{"compound": "aluminum monotelluride", "space_group": "#194", "system": "temperature: 300", "method": "r2SCAN+rVV10", "LTC in the direction of easiest heat flow at 300 K from the phonon Boltzmann equation at the r2SCAN level [W m⁻¹ K⁻¹]": 24.46, "lattice contribution to the thermal conductivity at 300 K (directional average, single isotope per element, r2SCAN + BTE) [W m⁻¹ K⁻¹]": 19.11, "four-phonon contribution to the total scattering rate of heat-carrying phonons at 300 K (BTE, r2SCAN) [%]": 14.6, "cutoff MFP giving half of the total lattice thermal conductivity at 300 K by the BTE with the r2SCAN meta-GGA [nm]": 104.2, "lattice thermal conductivity along the a axis at 300 K from the Boltzmann transport equation with r2SCAN [W m⁻¹ K⁻¹]": 24.46, "κ_lat,b (300 K, BTE, r2SCAN) [W m⁻¹ K⁻¹]": 24.46}
{"compound": "ordered CsCdIn₀.₅Al₀.₅Te₃", "space_group": "#5", "method": "r2SCAN", "LTC in the direction of easiest heat flow at 300 K from the phonon Boltzmann equation at the r2SCAN level [W m⁻¹ K⁻¹]": 0.33}
{"compound": "Al₂WO₆", "space_group": "#136", "system": "temperature: 300", "method": "r2SCAN", "LTC in the direction of easiest heat flow at 300 K from the phonon Boltzmann equation at the r2SCAN level [W m⁻¹ K⁻¹]": 14.71, "lattice contribution to the thermal conductivity at 300 K (directional average, single isotope per element, r2SCAN + BTE) [W m⁻¹ K⁻¹]": 14.23, "four-phonon contribution to the total scattering rate of heat-carrying phonons at 300 K (BTE, r2SCAN) [%]": 3.1, "cutoff MFP giving half of the total lattice thermal conductivity at 300 K by the BTE with the r2SCAN meta-GGA [nm]": 60.0, "lattice thermal conductivity along the a axis at 300 K from the Boltzmann transport equation with r2SCAN [W m⁻¹ K⁻¹]": 14.71, "κ_lat,b (300 K, BTE, r2SCAN) [W m⁻¹ K⁻¹]": 14.71}
{"compound": "Ag2AuSn5P6", "space_group": "Cm", "method": "r2SCAN", "LTC in the direction of easiest heat flow at 300 K from the phonon Boltzmann equation at the r2SCAN level [W m⁻¹ K⁻¹]": 0.59}
{"compound": "Nd₂NiPdO₅", "space_group": "#10", "system": "temperature: 300", "method": "r2SCAN", "LTC in the direction of easiest heat flow at 300 K from the phonon Boltzmann equation at the r2SCAN level [W m⁻¹ K⁻¹]": 8.86, "lattice contribution to the thermal conductivity at 300 K (directional average, single isotope per element, r2SCAN + BTE) [W m⁻¹ K⁻¹]": 7.72, "four-phonon contribution to the total scattering rate of heat-carrying phonons at 300 K (BTE, r2SCAN) [%]": 4.8, "cutoff MFP giving half of the total lattice thermal conductivity at 300 K by the BTE with the r2SCAN meta-GGA [nm]": 68.7, "lattice thermal conductivity along the a axis at 300 K from the Boltzmann transport equation with r2SCAN [W m⁻¹ K⁻¹]": 6.99, "κ_lat,b (300 K, BTE, r2SCAN) [W m⁻¹ K⁻¹]": 8.86}
{"compound": "chalcopyrite zinc germanium arsenide", "system": "temperature: 300", "method": "r2SCAN", "LTC in the direction of easiest heat flow at 300 K from the phonon Boltzmann equation at the r2SCAN level [W m⁻¹ K⁻¹]": 20.13, "lattice contribution to the thermal conductivity at 300 K (directional average, single isotope per element, r2SCAN + BTE) [W m⁻¹ K⁻¹]": 20.24, "four-phonon contribution to the total scattering rate of heat-carrying phonons at 300 K (BTE, r2SCAN) [%]": 8.3, "cutoff MFP giving half of the total lattice thermal conductivity at 300 K by the BTE with the r2SCAN meta-GGA [nm]": 210.1, "lattice thermal conductivity along the a axis at 300 K from the Boltzmann transport equation with r2SCAN [W m⁻¹ K⁻¹]": 19.37, "κ_lat,b (300 K, BTE, r2SCAN) [W m⁻¹ K⁻¹]": 19.37, "experimental value": "thermal conductivity = 0.114 W/(cm K) (chalcopyrite)"}
{"compound": "LiAg₃In₄Te₈", "space_group": "#81", "system": "temperature: 300", "method": "r2SCAN", "LTC in the direction of easiest heat flow at 300 K from the phonon Boltzmann equation at the r2SCAN level [W m⁻¹ K⁻¹]": 1.78, "lattice contribution to the thermal conductivity at 300 K (directional average, single isotope per element, r2SCAN + BTE) [W m⁻¹ K⁻¹]": 1.73, "proportion of the scattering of heat-conducting phonons due to four-phonon processes at 300 K with the r²SCAN meta-GGA [%]": 26, "cutoff MFP giving half of the total lattice thermal conductivity at 300 K by the BTE with the r2SCAN meta-GGA [nm]": 128.6, "lattice thermal conductivity along the a axis at 300 K from the Boltzmann transport equation with r2SCAN [W m⁻¹ K⁻¹]": 1.78, "κ_lat,b (300 K, BTE, r2SCAN) [W m⁻¹ K⁻¹]": 1.78}
{"compound": "Pd6ThO8", "space_group": "Fm-3m", "system": "temperature: 300", "method": "r2SCAN", "LTC in the direction of easiest heat flow at 300 K from the phonon Boltzmann equation at the r2SCAN level [W m⁻¹ K⁻¹]": 32.92, "lattice contribution to the thermal conductivity at 300 K (directional average, single isotope per element, r2SCAN + BTE) [W m⁻¹ K⁻¹]": 36.61, "four-phonon contribution to the total scattering rate of heat-carrying phonons at 300 K (BTE, r2SCAN) [%]": 5.3, "cutoff MFP giving half of the total lattice thermal conductivity at 300 K by the BTE with the r2SCAN meta-GGA [nm]": 196.2, "lattice thermal conductivity along the a axis at 300 K from the Boltzmann transport equation with r2SCAN [W m⁻¹ K⁻¹]": 32.92, "κ_lat,b (300 K, BTE, r2SCAN) [W m⁻¹ K⁻¹]": 32.92}
{"compound": "orthorhombic zinc silicon nitride", "space_group": "#33", "system": "temperature: 300, grain: 20", "method": "r2SCAN", "LTC in the direction of easiest heat flow at 300 K from the phonon Boltzmann equation at the r2SCAN level [W m⁻¹ K⁻¹]": 62.85, "lattice contribution to the thermal conductivity at 300 K (directional average, single isotope per element, r2SCAN + BTE) [W m⁻¹ K⁻¹]": 59.21, "four-phonon contribution to the total scattering rate of heat-carrying phonons at 300 K (BTE, r2SCAN) [%]": 3.8, "cutoff MFP giving half of the total lattice thermal conductivity at 300 K by the BTE with the r2SCAN meta-GGA [nm]": 755.2, "lattice thermal conductivity along the a axis at 300 K from the Boltzmann transport equation with r2SCAN [W m⁻¹ K⁻¹]": 52.38, "κ_lat,b (300 K, BTE, r2SCAN) [W m⁻¹ K⁻¹]": 56.57}
{"compound": "AgZn₂GaTe₄", "space_group": "#121", "system": "temperature: 300", "method": "r2SCAN", "LTC in the direction of easiest heat flow at 300 K from the phonon Boltzmann equation at the r2SCAN level [W m⁻¹ K⁻¹]": 4.60, "lattice contribution to the thermal conductivity at 300 K (directional average, single isotope per element, r2SCAN + BTE) [W m⁻¹ K⁻¹]": 4.56, "four-phonon contribution to the total scattering rate of heat-carrying phonons at 300 K (BTE, r2SCAN) [%]": 19.8, "cutoff MFP giving half of the total lattice thermal conductivity at 300 K by the BTE with the r2SCAN meta-GGA [nm]": 141.5, "lattice thermal conductivity along the a axis at 300 K from the Boltzmann transport equation with r2SCAN [W m⁻¹ K⁻¹]": 4.60, "κ_lat,b (300 K, BTE, r2SCAN) [W m⁻¹ K⁻¹]": 4.60}
{"compound": "ordered Cs₀.₅Rb₀.₅LaSiO₄", "space_group": "#4", "system": "temperature: 300", "method": "r2SCAN", "LTC in the direction of easiest heat flow at 300 K from the phonon Boltzmann equation at the r2SCAN level [W m⁻¹ K⁻¹]": 1.46, "lattice contribution to the thermal conductivity at 300 K (directional average, single isotope per element, r2SCAN + BTE) [W m⁻¹ K⁻¹]": 1.31, "four-phonon contribution to the total scattering rate of heat-carrying phonons at 300 K (BTE, r2SCAN) [%]": 9.0, "cutoff MFP giving half of the total lattice thermal conductivity at 300 K by the BTE with the r2SCAN meta-GGA [nm]": 8.9, "lattice thermal conductivity along the a axis at 300 K from the Boltzmann transport equation with r2SCAN [W m⁻¹ K⁻¹]": 1.34, "κ_lat,b (300 K, BTE, r2SCAN) [W m⁻¹ K⁻¹]": 1.46}
{"compound": "K6Mg3As4S12", "space_group": "I-43d", "system": "temperature: 300", "method": "r2SCAN", "LTC in the direction of easiest heat flow at 300 K from the phonon Boltzmann equation at the r2SCAN level [W m⁻¹ K⁻¹]": 0.37, "lattice contribution to the thermal conductivity at 300 K (directional average, single isotope per element, r2SCAN + BTE) [W m⁻¹ K⁻¹]": 0.37, "four-phonon contribution to the total scattering rate of heat-carrying phonons at 300 K (BTE, r2SCAN) [%]": 18.9, "cutoff MFP giving half of the total lattice thermal conductivity at 300 K by the BTE with the r2SCAN meta-GGA [nm]": 10.2, "lattice thermal conductivity along the a axis at 300 K from the Boltzmann transport equation with r2SCAN [W m⁻¹ K⁻¹]": 0.37, "κ_lat,b (300 K, BTE, r2SCAN) [W m⁻¹ K⁻¹]": 0.37}
{"compound": "Al₂SeO₆", "space_group": "#136", "system": "temperature: 300, grain: 20", "method": "r2SCAN", "LTC in the direction of easiest heat flow at 300 K from the phonon Boltzmann equation at the r2SCAN level [W m⁻¹ K⁻¹]": 42.11, "lattice contribution to the thermal conductivity at 300 K (directional average, single isotope per element, r2SCAN + BTE) [W m⁻¹ K⁻¹]": 38.94, "four-phonon contribution to the total scattering rate of heat-carrying phonons at 300 K (BTE, r2SCAN) [%]": 2.2, "cutoff MFP giving half of the total lattice thermal conductivity at 300 K by the BTE with the r2SCAN meta-GGA [nm]": 73.5, "lattice thermal conductivity along the a axis at 300 K from the Boltzmann transport equation with r2SCAN [W m⁻¹ K⁻¹]": 35.69, "κ_lat,b (300 K, BTE, r2SCAN) [W m⁻¹ K⁻¹]": 35.69}
{"compound": "aluminium tantalate", "space_group": "#109", "system": "temperature: 300", "method": "r2SCAN", "LTC in the direction of easiest heat flow at 300 K from the phonon Boltzmann equation at the r2SCAN level [W m⁻¹ K⁻¹]": 11.04, "lattice contribution to the thermal conductivity at 300 K (directional average, single isotope per element, r2SCAN + BTE) [W m⁻¹ K⁻¹]": 10.86, "four-phonon contribution to the total scattering rate of heat-carrying phonons at 300 K (BTE, r2SCAN) [%]": 4.5, "cutoff MFP giving half of the total lattice thermal conductivity at 300 K by the BTE with the r2SCAN meta-GGA [nm]": 34.1, "lattice thermal conductivity along the a axis at 300 K from the Boltzmann transport equation with r2SCAN [W m⁻¹ K⁻¹]": 11.04, "κ_lat,b (300 K, BTE, r2SCAN) [W m⁻¹ K⁻¹]": 11.04, "experimental value": "AlTaO4 (C2/m): thermal conductivity = 3.9 W/(m K) (polycrystal, 94.5% dense, 298 K, laser flash with DSC heat capacity)"}
{"compound": "AgAs2", "space_group": "Pca21", "method": "r2SCAN", "LTC in the direction of easiest heat flow at 300 K from the phonon Boltzmann equation at the r2SCAN level [W m⁻¹ K⁻¹]": 0.83}
{"compound": "Y₄C₃", "space_group": "#220", "method": "r2SCAN", "LTC in the direction of easiest heat flow at 300 K from the phonon Boltzmann equation at the r2SCAN level [W m⁻¹ K⁻¹]": 3.88}